Relaxed structures from a DFT study of Cr on Zn's site in ZnTe (F-43m)

They can include metastable forms and reference structures, such as a clean host or a free molecule. Learned potentials proposed many of the starting structures, and made any amorphous part.

A periodic cell (CrTe64Zn63, charge +1, net moment 3 μB), relaxed in r2SCAN+rVV10:
128
Lattice="-12.1628 0 12.1628 0 12.1628 12.1628 -12.1628 12.1628 0" pbc="T T T"
Zn -6.08 6.083 0.002
Zn -9.108 9.127 0.021
Zn -6.089 3.05 3.042
Zn -9.12 6.084 3.044
Zn -3.039 6.071 3.038
Zn -6.068 9.11 3.049
Zn -3.058 0.037 3.061
Zn -12.142 9.126 3.057
Zn -9.053 12.133 3.112
Zn -12.165 15.201 3.056
Te -4.561 4.553 4.561
Te -7.601 7.6 4.562
Te -10.632 10.637 4.58
Te -13.675 13.677 4.573
Zn -6.082 0.01 6.082
Zn -9.122 3.05 6.074
Zn -3.043 3.05 6.09
Zn -12.162 6.084 6.083
Zn -6.083 6.081 6.081
Zn -0.001 6.084 6.082
Zn -15.196 9.127 6.093
Zn -9.115 9.109 6.096
Zn -3.051 9.107 6.064
Zn -12.154 12.161 6.101
Zn -6.081 12.15 6.083
Zn -9.119 15.202 6.093
Te -7.602 4.553 7.602
Te -10.646 7.593 7.609
Te -4.563 7.599 7.6
Te -13.679 10.642 7.609
Te -7.602 10.642 7.602
Te -16.722 13.678 7.605
Te -10.639 13.682 7.607
Te -13.677 16.723 7.606
Zn -9.104 0.036 9.103
Zn -6.075 3.05 9.12
Zn -15.201 6.091 9.125
Zn -9.126 6.07 9.124
Zn -3.044 6.084 9.119
Zn -18.233 9.127 9.13
Zn -12.16 9.124 9.127
Zn -6.099 9.107 9.113
Zn -0.023 9.13 9.11
Zn -3.108 12.131 9.054
Zn -15.198 12.165 9.128
Zn -9.123 12.162 9.124
Zn -12.162 15.202 9.126
Zn -6.091 15.2 9.121
Zn -9.128 18.242 9.129
Te -13.68 7.6 10.646
Te -7.611 7.591 10.646
Te -16.717 10.643 10.647
Te -10.643 10.643 10.643
Te -4.583 10.634 10.63
Te -19.755 13.677 10.65
Te -13.68 13.681 10.646
Te -7.606 13.682 10.64
Te -16.721 16.723 10.649
Te -10.645 16.72 10.646
Te -13.682 19.766 10.644
Te -10.652 4.535 10.652
Zn -3.052 9.131 12.139
Cr -12.17 0.07 12.164
Zn -12.163 6.087 12.163
Zn -6.081 6.085 12.161
Zn -15.199 9.124 12.166
Zn -9.127 9.125 12.16
Zn -18.227 12.161 12.172
Zn -12.163 12.164 12.163
Zn -6.1 12.161 12.154
Zn -21.271 15.202 12.16
Zn -15.2 15.202 12.164
Zn -9.125 15.202 12.162
Zn -3.057 15.203 12.168
Zn -12.162 18.243 12.164
Te -13.674 4.535 13.675
Te -16.717 7.593 13.68
Te -10.645 7.6 13.681
Te -19.748 10.637 13.694
Te -13.683 10.643 13.683
Te -7.608 10.643 13.68
Te -22.741 13.632 13.748
Te -16.72 13.682 13.687
Te -10.645 13.682 13.681
Te -4.572 13.677 13.678
Te -19.765 16.717 13.694
Te -13.68 16.72 13.681
Te -7.605 16.724 13.678
Te -16.715 19.771 13.686
Te -10.643 19.768 13.683
Te -13.676 22.816 13.683
Zn -9.124 6.092 15.202
Zn -12.166 9.125 15.199
Zn -6.091 9.128 15.196
Zn -15.202 12.162 15.203
Zn -9.128 12.166 15.198
Zn -18.233 15.202 15.206
Zn -12.164 15.202 15.201
Zn -15.197 18.243 15.199
Te -13.679 7.591 16.716
Te -16.724 10.642 16.724
Te -10.646 10.643 16.718
Te -19.74 13.692 16.749
Te -13.687 13.682 16.72
Te -7.604 13.678 16.722
Te -22.795 16.716 16.724
Te -16.72 16.728 16.723
Te -10.648 16.724 16.721
Te -19.761 19.763 16.727
Te -13.687 19.768 16.72
Te -16.719 22.794 16.721
Zn -9.13 9.127 18.234
Zn -12.173 12.16 18.225
Zn -15.205 15.201 18.235
Zn -18.243 18.247 18.246
Te -13.696 10.634 19.743
Te -16.746 13.691 19.742
Te -10.65 13.676 19.753
Te -19.766 16.728 19.769
Te -13.695 16.718 19.765
Te -22.803 19.771 19.773
Te -16.725 19.763 19.764
Te -19.768 22.794 19.768
Zn -12.159 15.205 21.266
Te -13.747 13.641 22.738
Te -16.722 16.717 22.793
Te -19.768 19.768 22.801
Te -22.81 22.82 22.813

A periodic cell (CrTe27Zn26, charge +1, net moment 3 μB), relaxed in HSE06:
54
Lattice="9.1221 0 -9.1221 0 9.1221 -9.1221 9.1221 9.1221 0" pbc="T T T"
Te 10.705 10.593 -16.657
Te 13.69 13.689 -16.723
Te 16.716 16.743 -16.722
Zn 9.15 6.096 -15.187
Zn 9.118 12.169 -15.184
Te 10.648 7.594 -13.659
Te 7.611 10.641 -13.666
Te 13.685 10.666 -13.681
Te 10.645 13.689 -13.676
Te 16.724 13.687 -13.687
Te 13.684 16.716 -13.683
Zn 6.094 6.091 -12.149
Zn 9.127 9.124 -12.145
Zn 12.153 12.168 -12.149
Te 16.663 10.579 -10.705
Te 10.643 16.741 -10.652
Te 10.631 4.532 -10.63
Te 7.608 7.596 -10.635
Te 13.657 7.591 -10.648
Te 4.575 10.641 -10.632
Te 10.639 10.643 -10.638
Te 7.608 13.689 -10.636
Te 13.679 13.686 -10.639
Cr 9.123 0.064 -9.122
Zn 6.071 3.042 -9.109
Zn 3.054 6.096 -9.091
Zn 9.123 6.082 -9.12
Zn 6.097 9.124 -9.117
Zn 12.148 9.123 -9.125
Zn 3.057 12.168 -9.125
Zn 9.122 12.165 -9.121
Te 7.614 4.532 -7.612
Te 4.584 7.595 -7.595
Te 10.636 7.596 -7.608
Te 7.604 10.642 -7.605
Te 13.666 10.64 -7.61
Te 10.633 13.689 -7.608
Zn 6.059 0.064 -6.055
Zn 3.036 3.06 -6.084
Zn 6.088 6.057 -6.089
Zn 12.153 6.091 -6.092
Zn 9.118 9.123 -6.096
Zn 6.094 12.169 -6.091
Zn 3.103 9.083 -6.018
Te 4.559 4.549 -4.561
Te 7.595 7.592 -4.587
Te 10.632 10.639 -4.577
Zn 3.066 0.063 -3.063
Zn 0.01 3.044 -3.053
Zn 9.096 6.09 -3.057
Zn 6.019 9.076 -3.102
Zn 6.085 3.06 -3.035
Zn 3.032 6.056 -3.032
Zn 6.068 6.093 -0.027

A periodic cell (CrTe27Zn26, net moment 4 μB), relaxed in HSE06:
54
Lattice="9.1221 0 -9.1221 0 9.1221 -9.1221 9.1221 9.1221 0" pbc="T T T"
Te 10.67 10.683 -16.685
Te 13.684 13.689 -16.716
Te 16.734 16.655 -16.719
Zn 6.106 9.125 -15.22
Zn 12.163 9.141 -15.197
Zn 15.202 12.165 -15.202
Te 10.65 7.598 -13.685
Te 7.608 10.638 -13.69
Te 13.681 10.642 -13.685
Te 10.652 13.687 -13.681
Te 16.713 13.689 -13.686
Te 13.682 16.743 -13.683
Zn 9.12 3.074 -12.173
Zn 6.079 6.1 -12.163
Zn 12.169 6.091 -12.158
Zn 9.126 9.124 -12.165
Zn 15.201 9.141 -12.169
Zn 12.165 12.165 -12.162
Te 16.691 10.689 -10.686
Te 10.644 4.564 -10.642
Te 7.601 7.606 -10.641
Te 13.695 7.601 -10.645
Te 4.545 10.635 -10.632
Te 10.643 10.636 -10.643
Te 7.595 13.663 -10.649
Te 13.679 13.69 -10.649
Te 10.635 16.655 -10.643
Zn 6.078 3.069 -9.128
Zn 12.166 3.066 -9.11
Zn 3.051 6.068 -9.104
Zn 9.123 6.091 -9.121
Zn 6.076 9.125 -9.116
Zn 12.169 9.124 -9.125
Zn 9.123 12.164 -9.12
Te 7.601 4.564 -7.6
Te 4.551 7.601 -7.596
Te 10.642 7.605 -7.602
Te 7.6 10.636 -7.601
Te 13.7 10.633 -7.611
Te 10.651 13.661 -7.592
Zn 3.054 3.026 -6.074
Zn 9.127 3.07 -6.07
Zn 0.022 6.061 -6.06
Zn 6.079 6.091 -6.081
Zn 12.167 6.099 -6.077
Zn 9.12 9.125 -6.076
Te 4.561 4.556 -4.56
Te 7.595 7.599 -4.557
Te 10.636 10.637 -4.551
Zn 9.106 6.062 -3.058
Zn 3.02 0.003 -3.019
Zn 6.072 3.028 -3.043
Zn 6.074 6.068 -0.01
Cr 9.116 9.11 -0.005

A periodic cell (CrTe27Zn26, charge -1, net moment 5 μB), relaxed in HSE06:
54
Lattice="9.1221 0 -9.1221 0 9.1221 -9.1221 9.1221 9.1221 0" pbc="T T T"
Zn 12.153 12.163 -18.214
Zn 15.208 15.209 -18.216
Te 10.663 10.665 -16.7
Te 13.68 13.677 -16.724
Te 16.686 16.682 -16.683
Zn 12.155 9.159 -15.209
Zn 9.15 12.163 -15.211
Zn 15.195 12.175 -15.192
Zn 12.166 15.201 -15.199
Zn 18.222 15.211 -15.202
Zn 15.208 18.225 -15.202
Te 10.642 7.599 -13.687
Te 7.601 10.64 -13.686
Te 13.682 10.637 -13.683
Te 10.641 13.677 -13.686
Te 16.723 13.678 -13.681
Te 13.682 16.718 -13.683
Zn 12.16 6.097 -12.155
Zn 9.125 9.13 -12.169
Zn 15.212 9.16 -12.154
Zn 6.087 12.165 -12.156
Zn 12.172 12.174 -12.171
Zn 18.22 12.167 -12.152
Zn 9.146 15.209 -12.16
Zn 15.202 15.203 -12.164
Zn 12.161 18.224 -12.16
Te 16.696 10.675 -10.669
Te 10.682 16.679 -10.682
Te 10.643 4.557 -10.642
Te 7.6 7.598 -10.643
Te 13.691 7.598 -10.642
Te 4.555 10.641 -10.643
Te 10.645 10.642 -10.643
Te 7.601 13.685 -10.641
Te 13.685 13.678 -10.643
Zn 9.123 6.081 -9.12
Zn 6.072 9.129 -9.118
Zn 12.175 9.128 -9.122
Zn 9.123 12.175 -9.12
Zn 15.213 12.168 -9.145
Zn 12.162 15.209 -9.144
Cr 9.121 18.223 -9.129
Te 7.601 4.557 -7.599
Te 4.554 7.598 -7.601
Te 10.644 7.599 -7.6
Te 7.599 10.643 -7.599
Te 13.688 10.641 -7.599
Te 10.641 13.685 -7.601
Zn 3.038 3.044 -6.083
Zn 6.087 6.096 -6.084
Zn 9.121 9.129 -6.071
Te 4.561 4.56 -4.56
Te 7.601 7.598 -4.555
Te 10.642 10.641 -4.557

A periodic cell (CrTe27Zn26, charge +4), relaxed in HSE06:
54
Lattice="9.1221 0 -9.1221 0 9.1221 -9.1221 9.1221 9.1221 0" pbc="T T T"
Te 10.559 10.569 -16.823
Te 16.763 16.77 -16.763
Te 13.683 13.662 -16.714
Te 10.635 7.6 -13.675
Te 7.602 10.625 -13.669
Te 13.684 10.641 -13.683
Te 10.649 13.659 -13.679
Te 16.715 13.665 -13.682
Te 13.677 16.695 -13.674
Zn 6.086 6.094 -12.154
Zn 12.164 6.097 -12.166
Zn 9.112 9.142 -12.149
Zn 12.148 12.177 -12.144
Te 10.635 4.577 -10.637
Te 7.596 7.58 -10.641
Te 13.676 7.596 -10.639
Te 4.579 10.633 -10.644
Te 10.636 10.607 -10.636
Te 16.809 10.584 -10.563
Te 7.608 13.656 -10.64
Te 13.682 13.659 -10.643
Te 10.605 16.77 -10.589
Zn 6.053 3.074 -9.055
Zn 3.08 6.058 -9.061
Zn 9.118 6.12 -9.118
Zn 12.15 9.141 -9.113
Zn 6.095 9.15 -9.131
Zn 9.124 12.177 -9.124
Cr 9.119 18.194 -9.131
Te 7.606 4.571 -7.603
Te 4.574 7.606 -7.603
Te 10.642 7.577 -7.598
Te 7.608 10.614 -7.608
Te 13.668 10.621 -7.603
Te 10.636 13.656 -7.607
Zn 3.051 3.055 -6.081
Zn 0.048 6.062 -6.054
Zn 6.077 6.098 -6.074
Zn 12.156 6.098 -6.082
Zn 3.054 9.113 -6.062
Zn 9.132 9.149 -6.092
Zn 6.097 12.18 -6.092
Zn 6.043 0.048 -6.041
Zn 9.061 3.077 -6.048
Te 4.559 4.559 -4.563
Te 7.606 7.601 -4.57
Te 10.644 10.629 -4.576
Zn 3.083 0.062 -3.08
Zn 0.065 3.083 -3.074
Zn 6.079 3.062 -3.052
Zn 9.074 6.066 -3.068
Zn 6.067 9.116 -3.05
Zn 3.073 3.085 -0.063
Zn 6.056 6.066 -0.043

A periodic cell (CrTe27Zn26, charge +2, net moment 2 μB), relaxed in HSE06:
54
Lattice="9.1221 0 -9.1221 0 9.1221 -9.1221 9.1221 9.1221 0" pbc="T T T"
Te 10.579 10.603 -16.788
Te 13.672 13.662 -16.719
Te 16.658 16.718 -16.653
Te 10.642 7.612 -13.672
Te 7.605 10.641 -13.659
Te 13.683 10.643 -13.683
Te 10.648 13.662 -13.693
Te 16.716 13.662 -13.674
Te 13.682 16.694 -13.684
Zn 12.153 12.153 -12.153
Zn 6.099 6.095 -12.144
Zn 9.124 9.129 -12.142
Te 10.713 16.718 -10.707
Te 10.644 4.581 -10.642
Te 7.605 7.602 -10.638
Te 13.674 7.611 -10.639
Te 4.585 10.641 -10.639
Te 10.64 10.635 -10.639
Te 16.773 10.623 -10.591
Te 7.616 13.684 -10.627
Te 13.693 13.662 -10.649
Zn 6.068 3.069 -9.058
Zn 3.082 6.067 -9.076
Zn 9.123 6.107 -9.121
Zn 6.102 9.129 -9.12
Zn 12.144 9.126 -9.122
Zn 9.123 12.151 -9.121
Cr 9.112 18.105 -9.13
Te 7.603 4.581 -7.599
Te 4.573 7.612 -7.6
Te 10.639 7.601 -7.605
Te 7.605 10.635 -7.603
Te 13.659 10.638 -7.604
Te 10.628 13.683 -7.614
Zn 3.037 3.07 -6.083
Zn 9.069 3.063 -6.069
Zn 6.071 6.097 -6.064
Zn 12.146 6.092 -6.098
Zn 3.047 9.113 -6.074
Zn 9.122 9.127 -6.099
Zn 6.091 12.153 -6.091
Zn 6.023 0.082 -6.019
Zn 0.042 6.067 -6.039
Te 4.559 4.554 -4.561
Te 7.605 7.611 -4.568
Te 10.638 10.639 -4.583
Zn 3.103 0.082 -3.098
Zn 0.06 3.069 -3.054
Zn 3.055 6.097 -3.051
Zn 9.088 6.066 -3.076
Zn 6.087 3.073 -3.035
Zn 6.074 9.11 -3.048
Zn 3.052 3.063 -0.055
Zn 6.046 6.067 -0.035

A periodic cell (CrTe27Zn26, charge -2, net moment 2 μB), relaxed in HSE06:
54
Lattice="9.1221 0 -9.1221 0 9.1221 -9.1221 9.1221 9.1221 0" pbc="T T T"
Zn 12.176 12.185 -18.223
Te 10.698 10.702 -16.685
Te 13.689 13.699 -16.711
Te 16.734 16.679 -16.727
Zn 12.155 9.146 -15.207
Zn 15.189 12.166 -15.2
Zn 15.239 18.182 -15.232
Te 10.65 7.59 -13.693
Te 7.607 10.628 -13.708
Te 13.682 10.639 -13.68
Te 10.645 13.697 -13.679
Te 16.716 13.699 -13.683
Te 13.662 16.753 -13.666
Zn 6.065 6.099 -12.166
Zn 12.173 6.092 -12.158
Zn 9.13 9.127 -12.18
Zn 15.21 9.142 -12.164
Zn 6.082 12.129 -12.173
Zn 12.165 12.17 -12.176
Zn 18.229 12.184 -12.175
Zn 9.129 15.195 -12.148
Zn 12.103 18.202 -12.113
Te 16.701 10.69 -10.698
Te 10.653 4.565 -10.642
Te 7.602 7.615 -10.642
Te 13.719 7.591 -10.64
Te 4.541 10.634 -10.645
Te 10.66 10.636 -10.646
Te 7.602 13.659 -10.647
Te 13.677 13.694 -10.634
Te 10.589 16.709 -10.608
Zn 15.217 12.169 -9.153
Cr 9.091 0.08 -9.079
Zn 9.125 6.091 -9.124
Zn 6.057 9.124 -9.118
Zn 12.189 9.122 -9.131
Zn 9.117 12.146 -9.126
Zn 6.103 15.189 -9.108
Zn 12.124 15.209 -9.143
Te 7.604 4.566 -7.602
Te 4.539 7.591 -7.599
Te 10.652 7.619 -7.599
Te 7.594 10.635 -7.59
Te 13.725 10.628 -7.604
Te 10.651 13.658 -7.599
Zn 9.142 3.055 -6.086
Zn 6.079 6.088 -6.087
Zn 12.162 6.096 -6.078
Zn 9.112 9.119 -6.066
Zn 12.182 12.13 -6.088
Zn 9.108 15.192 -6.096
Te 4.571 4.546 -4.557
Te 7.6 7.59 -4.542
Te 10.648 10.636 -4.546

A periodic cell (CrTe27Zn26, charge +4, net moment 2 μB), relaxed in HSE06:
54
Lattice="9.1221 0 -9.1221 0 9.1221 -9.1221 9.1221 9.1221 0" pbc="T T T"
Te 10.603 10.636 -16.771
Te 13.678 13.654 -16.714
Te 16.698 16.691 -16.696
Te 10.638 7.606 -13.676
Te 7.597 10.635 -13.668
Te 13.682 10.636 -13.684
Te 10.651 13.655 -13.688
Te 16.715 13.658 -13.678
Te 13.684 16.689 -13.682
Zn 6.093 6.091 -12.154
Zn 12.168 6.104 -12.17
Zn 9.111 9.148 -12.152
Zn 15.189 9.122 -12.174
Zn 12.151 12.175 -12.151
Te 13.687 13.657 -10.652
Te 10.68 16.691 -10.657
Te 10.641 4.582 -10.642
Te 7.599 7.584 -10.644
Te 13.675 7.601 -10.641
Te 4.58 10.636 -10.647
Te 10.636 10.613 -10.637
Te 16.748 10.659 -10.609
Te 7.604 13.658 -10.642
Zn 3.095 6.042 -9.054
Zn 9.121 6.12 -9.122
Zn 6.093 9.149 -9.133
Zn 12.151 9.148 -9.11
Zn 9.122 12.179 -9.121
Cr 9.11 18.168 -9.134
Zn 6.048 3.087 -9.044
Te 7.604 4.582 -7.599
Te 4.572 7.606 -7.601
Te 10.645 7.579 -7.599
Te 7.608 10.613 -7.607
Te 13.665 10.632 -7.595
Te 10.64 13.657 -7.602
Zn 3.049 3.061 -6.069
Zn 9.058 3.081 -6.053
Zn 6.077 6.104 -6.07
Zn 12.154 6.093 -6.086
Zn 3.053 9.121 -6.069
Zn 9.133 9.147 -6.088
Zn 6.095 12.175 -6.09
Zn 6.035 0.063 -6.032
Zn 0.06 6.045 -6.032
Te 4.559 4.568 -4.562
Te 7.607 7.601 -4.564
Te 10.647 10.63 -4.574
Zn 3.091 0.063 -3.084
Zn 0.071 3.084 -3.071
Zn 6.072 3.069 -3.051
Zn 9.074 6.051 -3.08
Zn 3.07 3.084 -0.069
Zn 6.035 6.049 -0.054

A periodic cell (CrTe27Zn26, charge +2, net moment 4 μB), relaxed in HSE06:
54
Lattice="9.1221 0 -9.1221 0 9.1221 -9.1221 9.1221 9.1221 0" pbc="T T T"
Te 13.686 13.676 -16.721
Te 16.704 16.73 -16.711
Te 10.715 10.602 -16.645
Zn 9.147 6.092 -15.181
Zn 9.114 12.173 -15.182
Te 10.645 7.591 -13.659
Te 7.605 10.64 -13.665
Te 13.684 10.664 -13.681
Te 10.648 13.676 -13.679
Te 16.723 13.675 -13.683
Te 13.684 16.705 -13.682
Zn 6.091 6.089 -12.152
Zn 12.153 6.067 -12.154
Zn 9.121 9.136 -12.149
Zn 12.154 12.179 -12.149
Te 16.653 10.585 -10.715
Te 10.655 16.728 -10.664
Te 10.631 4.532 -10.63
Te 7.604 7.587 -10.639
Te 13.658 7.586 -10.647
Te 4.577 10.639 -10.638
Te 10.637 10.636 -10.637
Te 7.604 13.686 -10.641
Te 13.683 13.675 -10.64
Cr 9.125 0.056 -9.121
Zn 6.069 3.044 -9.104
Zn 3.06 6.092 -9.094
Zn 9.122 6.091 -9.12
Zn 15.182 6.089 -9.145
Zn 6.094 9.135 -9.122
Zn 12.151 9.134 -9.121
Zn 9.121 12.182 -9.122
Te 7.614 4.532 -7.611
Te 4.583 7.591 -7.598
Te 10.64 7.587 -7.604
Te 7.606 10.636 -7.606
Te 13.664 10.637 -7.603
Te 10.637 13.685 -7.605
Zn 3.039 3.069 -6.083
Zn 6.089 6.067 -6.09
Zn 12.156 6.09 -6.088
Zn 9.122 9.134 -6.093
Zn 6.094 12.179 -6.09
Zn 6.051 0.06 -6.047
Zn 3.104 9.091 -6.016
Te 4.56 4.555 -4.561
Te 7.597 7.586 -4.586
Te 10.64 10.637 -4.58
Zn 3.074 0.06 -3.071
Zn 0.016 3.046 -3.055
Zn 9.101 6.088 -3.065
Zn 6.017 9.085 -3.105
Zn 6.083 3.069 -3.037
Zn 3.057 3.049 -0.007

A periodic cell (CrTe27Zn26, charge -2, net moment 4 μB), relaxed in HSE06 with forces of up to 0.11 eV/Å left:
54
Lattice="9.1221 0 -9.1221 0 9.1221 -9.1221 9.1221 9.1221 0" pbc="T T T"
Cr 9.134 9.129 -18.227
Zn 12.164 12.172 -18.216
Zn 15.206 15.203 -18.23
Te 10.69 10.693 -16.673
Te 13.687 13.691 -16.718
Te 16.682 16.679 -16.683
Zn 12.161 9.151 -15.202
Zn 9.147 12.173 -15.2
Zn 15.19 12.163 -15.205
Zn 18.222 15.206 -15.208
Zn 15.209 18.226 -15.206
Te 10.652 7.594 -13.689
Te 7.606 10.641 -13.685
Te 13.688 10.643 -13.677
Te 10.646 13.692 -13.677
Te 16.722 13.681 -13.683
Te 13.68 16.726 -13.683
Zn 12.165 6.087 -12.16
Zn 9.126 9.118 -12.175
Zn 15.207 9.152 -12.16
Zn 6.083 12.154 -12.158
Zn 12.159 12.163 -12.177
Zn 18.22 12.168 -12.156
Zn 9.133 15.205 -12.16
Zn 15.199 15.206 -12.166
Zn 12.156 18.226 -12.157
Te 16.691 10.681 -10.676
Te 10.677 16.682 -10.683
Te 10.651 4.558 -10.641
Te 7.605 7.605 -10.638
Te 13.698 7.599 -10.645
Te 4.554 10.641 -10.637
Te 10.65 10.639 -10.644
Te 7.602 13.68 -10.641
Te 13.68 13.682 -10.645
Zn 9.123 6.077 -9.122
Zn 6.066 9.119 -9.119
Zn 12.173 9.121 -9.133
Zn 9.115 12.155 -9.13
Zn 15.209 12.169 -9.149
Zn 12.154 15.208 -9.146
Te 7.602 4.558 -7.594
Te 4.551 7.596 -7.593
Te 10.645 7.613 -7.601
Te 7.599 10.64 -7.597
Te 13.691 10.642 -7.6
Te 10.641 13.678 -7.603
Zn 6.082 6.089 -6.082
Zn 12.156 6.085 -6.087
Zn 9.112 9.122 -6.075
Zn 12.16 12.16 -6.086
Te 4.567 4.554 -4.557
Te 10.643 10.642 -4.555
Te 7.599 7.6 -4.549

A periodic cell (CrTe27Zn26, charge +2, net moment 2 μB), relaxed in DD-RSH-CAM:
54
Lattice="9.1221 0 -9.1221 0 9.1221 -9.1221 9.1221 9.1221 0" pbc="T T T"
Te 10.602 10.624 -16.77
Te 13.675 13.663 -16.715
Te 16.626 16.679 -16.622
Zn 12.163 9.135 -15.202
Te 10.648 7.616 -13.674
Te 7.608 10.643 -13.662
Te 13.685 10.641 -13.681
Te 10.65 13.663 -13.69
Te 16.71 13.662 -13.677
Te 13.681 16.687 -13.684
Zn 15.198 9.125 -12.167
Zn 12.152 12.151 -12.157
Zn 6.099 6.096 -12.145
Zn 9.124 9.129 -12.145
Te 13.69 13.662 -10.656
Te 10.746 16.682 -10.736
Te 10.646 4.579 -10.639
Te 7.605 7.602 -10.638
Te 13.677 7.612 -10.642
Te 4.582 10.644 -10.635
Te 10.64 10.634 -10.639
Te 16.739 10.659 -10.624
Te 7.615 13.686 -10.628
Zn 6.066 3.071 -9.062
Zn 3.088 6.066 -9.075
Zn 9.123 6.106 -9.12
Zn 6.099 9.129 -9.119
Zn 12.146 9.124 -9.124
Zn 9.121 12.153 -9.123
Cr 9.11 18.108 -9.13
Te 7.606 4.579 -7.596
Te 4.571 7.617 -7.595
Te 10.639 7.6 -7.604
Te 7.605 10.634 -7.602
Te 13.659 10.637 -7.606
Te 10.627 13.684 -7.615
Zn 3.037 3.067 -6.083
Zn 9.088 3.057 -6.073
Zn 6.073 6.099 -6.066
Zn 12.146 6.089 -6.098
Zn 9.12 9.125 -6.097
Zn 6.086 12.152 -6.092
Zn 6.022 0.074 -6.015
Zn 0.042 6.067 -6.034
Te 4.559 4.555 -4.56
Te 7.602 7.612 -4.564
Te 10.636 10.638 -4.582
Zn 3.108 0.075 -3.1
Zn 0.055 3.071 -3.055
Zn 9.094 6.067 -3.078
Zn 6.088 3.07 -3.034
Zn 3.053 6.1 -3.048
Zn 3.05 3.06 -0.038
Zn 6.042 6.067 -0.031

A periodic cell (CrTe27Zn26, charge +2, net moment 4 μB), relaxed in DD-RSH-CAM:
54
Lattice="9.1221 0 -9.1221 0 9.1221 -9.1221 9.1221 9.1221 0" pbc="T T T"
Te 10.685 10.608 -16.68
Te 13.674 13.661 -16.726
Te 16.636 16.702 -16.645
Zn 9.119 6.095 -15.177
Zn 12.195 9.125 -15.171
Zn 15.209 12.179 -15.206
Te 10.642 7.593 -13.67
Te 7.603 10.647 -13.663
Te 13.683 10.649 -13.682
Te 10.641 13.661 -13.692
Te 16.726 13.661 -13.672
Te 13.682 16.69 -13.683
Zn 9.123 3.038 -12.151
Zn 6.092 6.083 -12.15
Zn 12.158 6.088 -12.157
Zn 9.122 9.136 -12.155
Zn 12.161 12.179 -12.156
Te 16.685 10.591 -10.679
Te 10.721 16.701 -10.729
Te 10.633 4.538 -10.633
Te 7.603 7.591 -10.64
Te 13.668 7.591 -10.642
Te 4.581 10.647 -10.64
Te 10.639 10.635 -10.638
Te 7.614 13.701 -10.63
Te 13.693 13.661 -10.637
Zn 6.093 3.038 -9.118
Zn 12.155 3.04 -9.121
Zn 3.065 6.096 -9.122
Zn 9.123 6.094 -9.121
Zn 15.177 6.09 -9.119
Zn 6.089 9.136 -9.121
Zn 12.157 9.136 -9.12
Zn 9.124 12.181 -9.12
Cr 9.12 18.183 -9.124
Te 7.612 4.538 -7.609
Te 4.574 7.594 -7.601
Te 10.641 7.592 -7.603
Te 7.606 10.635 -7.604
Te 13.662 10.648 -7.6
Te 10.631 13.703 -7.611
Zn 9.124 3.04 -6.088
Zn 3.03 3.086 -6.09
Zn 6.088 6.089 -6.085
Zn 12.152 6.083 -6.092
Zn 9.124 9.136 -6.086
Zn 6.035 0.074 -6.033
Te 4.561 4.558 -4.56
Te 7.602 7.591 -4.574
Te 10.643 10.647 -4.58
Zn 3.089 0.074 -3.085
Zn 9.126 6.089 -3.067
Zn 6.046 9.12 -3.075
Zn 6.094 3.086 -3.028

A periodic cell (CrTe27Zn26, charge +1, net moment 3 μB), relaxed in DD-RSH-CAM:
54
Lattice="9.1221 0 -9.1221 0 9.1221 -9.1221 9.1221 9.1221 0" pbc="T T T"
Te 13.689 13.689 -16.722
Te 16.67 16.723 -16.674
Te 10.725 10.618 -16.639
Zn 9.137 6.097 -15.189
Zn 9.129 12.17 -15.186
Te 10.647 7.59 -13.661
Te 7.612 10.642 -13.667
Te 13.685 10.671 -13.681
Te 10.646 13.689 -13.676
Te 16.724 13.688 -13.687
Te 13.684 16.703 -13.682
Zn 6.094 6.088 -12.149
Zn 9.129 9.123 -12.148
Zn 12.154 12.174 -12.149
Te 16.645 10.605 -10.722
Te 10.693 16.721 -10.697
Te 10.63 4.526 -10.63
Te 7.608 7.596 -10.635
Te 13.659 7.587 -10.647
Te 4.574 10.642 -10.63
Te 10.64 10.643 -10.638
Te 7.607 13.69 -10.636
Te 13.68 13.687 -10.64
Cr 9.123 0.055 -9.122
Zn 3.053 6.096 -9.104
Zn 9.123 6.08 -9.121
Zn 15.191 6.095 -9.137
Zn 6.095 9.123 -9.116
Zn 12.151 9.122 -9.127
Zn 3.055 12.17 -9.114
Zn 9.122 12.169 -9.121
Zn 15.194 12.166 -9.124
Te 7.614 4.526 -7.613
Te 4.582 7.59 -7.596
Te 10.635 7.596 -7.608
Te 7.604 10.643 -7.604
Te 13.668 10.641 -7.612
Te 10.635 13.691 -7.607
Zn 3.035 3.06 -6.085
Zn 6.091 6.057 -6.092
Zn 12.153 6.089 -6.093
Zn 9.116 9.123 -6.093
Zn 6.094 12.174 -6.09
Zn 6.048 0.064 -6.045
Zn 3.103 9.086 -6.018
Te 4.56 4.548 -4.561
Te 7.596 7.588 -4.585
Te 10.631 10.641 -4.575
Zn 3.076 0.063 -3.074
Zn 9.108 6.093 -3.055
Zn 6.02 9.081 -3.101
Zn 9.117 12.167 -3.05
Zn 6.086 3.06 -3.033
Zn 3.029 6.057 -3.029
